First-principles data

According to GGA-PBEsol, hexagonal Mo2Al2C (P63/mmc, hexagonal) has a density of states within about 0.2 eV of the Fermi level of 0.389 states/eV per atom.
At the GGA-PBEsol level, Ni3CuInBi (P3m1) shows a volume of 14 Å³ per atom.
According to r²SCAN, rhombohedral InAl3NSb3 (R3m, rhombohedral) has a theoretical band gap of 0.0 eV.
At the HSE level, cubic Rb2AgYF6 (Fm-3m, cubic) (in the unit cell of Rb2KYF6) shows an onset of strong absorption (10 per μm) of 7.704 eV, a reflectance at 589 nm of 2.943 %, a refractive index at 589 nm of 1.414, an extinction coefficient at 589 nm of 0.000, a refractive index at 193 nm of 1.509 and an extinction coefficient at 193 nm of 0.019.
According to rev-vdW-DF2, tetragonal Br (I4/mmm, tetragonal) has a lattice constant a of 2.857 Å, a density of 4.683 g/cm³ and a mean distance to the nearest neighbour of 2.857 Å. Measurements on Br2 (solid, Cmce) find a density of 4.05 g/cm³ (solid).
At the GGA-PBEsol level, orthorhombic BaInGaO4 (Imma, orthorhombic) shows a volume of 15 Å³ per atom.
At the r²SCAN+rVV10 level, hexagonal Mn5Co (P-62m, hexagonal) shows a density of states within about 0.2 eV of the Fermi level of 1.184 states/eV per atom.
At the GGA-PBEsol level, orthorhombic Fe2AlB2 (Cmmm, orthorhombic) (+1.2% uniaxial deformation along [100]) shows a density of states within about 0.2 eV of the Fermi level of 0.506 states/eV per atom, a spin polarisation near the Fermi level of -10.88 %, a largest spin moment on one atom of 1.215 μB, an energy relative to the unstrained cell of 1.298 meV/atom and a uniaxial stress, positive in tension of 4.049 GPa. Measurements on unstrained Fe2AlB2 (orthorhombic Fe2AlB2 type, Cmmm) find an ordered moment of 1 μB (powder, for Fe, magnetometry).
At the GGA-PBEsol level, orthorhombic TaMo6Cr (Cmmm, orthorhombic) shows an elastic Debye temperature of 441.8 K.
At the revPBE0 level, GaAl4P4As (R3m) (+3.6% shear strain between [0001] and [11-20]) shows a theoretical band gap of 2.7 eV.
At the GGA-PBEsol level, trigonal ordered Cd0.125Mg0.875S0.75Se0.25 (P3m1, trigonal) (under biaxial strain of +1% in the (0001) plane) shows an electron effective mass of 0.24 electron masses.
At the N12 level, rhombohedral CdGa4Sb4Se (R3m, rhombohedral) (under biaxial strain of -1.6% in the (0001) plane) shows an energy relative to the unstrained cell of 5.685 meV/atom and a mean in-plane stress, positive in tension of -1.875 GPa.
At the HSE level, Pd4NiCuGa2 (P4/mmm) (remark: without LO-TO splitting) shows a highest zone-center phonon of 232 cm⁻¹.
At the rVV10 level, triclinic Si6H16O4P2 (P-1, triclinic) shows an electron effective mass of 0.66 electron masses.
According to HSE06+D3, C7H4Cl2O (P21) (-1.5% biaxial strain in the (001) plane) (remark: doubtful) has a hole mass (harmonic mean over directions) of 2.624 m_e.
At the GGA-PBEsol level, monoclinic ordered Sr0.5Ca0.5AgO2 (C2/c, monoclinic) shows a volume of 14 Å³ per atom.
According to r²SCAN+rVV10, monoclinic WVTe4 (Cm, monoclinic) has a theoretical band gap of 0.0 eV.
According to r²SCAN, orthorhombic CaMn2NP (Cmcm, orthorhombic) has a density of states within about 0.2 eV of the Fermi level of 0.531 states/eV per atom, a spin polarisation near the Fermi level of 31.65 % and a largest spin moment on one atom of 2.738 μB.
According to PET-OMat-S (machine-learned potential), orthorhombic K3NbSe2Te2 (Fmm2, orthorhombic) has a lowest optical phonon at the zone centre (negative if imaginary) of 41.19 cm⁻¹.
According to MS-B86bl, rhombohedral AgAu (R-3m, rhombohedral) has a volume of 17 Å³ per atom.
According to GGA-PBEsol, monoclinic CePd2Al3In5 (Cm, monoclinic) (under biaxial strain of -1.5% in the (100) plane) has a longest distance from Al to its first shell of neighbours of 3.001 Å and a strain normal to the (100) plane of 1.782 %.
At the rVV10 level, monoclinic OsSe2Br12 (C2/m, monoclinic) shows a largest spin moment on one atom of 1.246 μB.
According to r²SCAN+D3(BJ), monoclinic C10Br8N2 (P21/c, monoclinic) has a mean distance from the Br site to its first shell of neighbours of 1.945 Å.
At the GGA-PBEsol level, tetragonal Ti2MnFePt2Al2 (P-4m2, tetragonal) shows a theoretical band gap of 0.0 eV.
At the MACE-MPA-0 (machine-learned potential) level, monoclinic MnZnCd2In3 (C2/m, monoclinic) shows a shear modulus (Hill average) of 14.84 GPa, a Young's modulus (Hill average) of 40.18 GPa, a Poisson's ratio (Hill average) of 0.354, a longitudinal speed of sound in a polycrystal of 3.040 km/s, a transverse speed of sound in a polycrystal of 1.447 km/s and an elastic Debye temperature of 170.2 K.
At the HSE level, orthorhombic ordered HfSn0.5Ge0.5O4 (Cmmm, orthorhombic) (in the unit cell of Hf2TiGeO8) shows a theoretical smallest direct gap of 4.013 eV.
At the MACE-MPA-0 (machine-learned potential) level, rhombohedral ordered Mg0.5Zn0.5SnO3 (R3, rhombohedral) shows a formation energy of -2.0 eV per atom.
According to LDA, cubic SnTiBr6 (Fm-3m, cubic) has a lowest optical phonon at the zone centre (negative if imaginary) of -65.04 cm⁻¹.
At the r²SCAN+D3(BJ) level, trigonal WMo2S2Se2Te2 (P3m1, trigonal) shows a volume of 22 Å³ per atom.
According to HSE, rhombohedral Bi6O8Se (R-3, rhombohedral) (in the unit cell of Bi6O8S) has an onset of strong absorption (10 per μm) of 3.289 eV, a reflectance at 589 nm of 21.49 %, a refractive index at 589 nm of 2.728, an extinction coefficient at 589 nm of 0.000, a refractive index at 193 nm of 1.999 and an extinction coefficient at 193 nm of 1.700.
At the PET-OMat-S (machine-learned potential) level, orthorhombic TiVGe2Si2 (F222, orthorhombic) shows a volume of 14 Å³ per atom.
At the HSE06+D3 level, cinnabar (HgS) (P3221, trigonal) (1.5 GPa) shows a volume of 23 Å³ per atom. In the lab, HgS (P3221) at ambient pressure shows a volume of 23.55 Å³/atom (diffraction).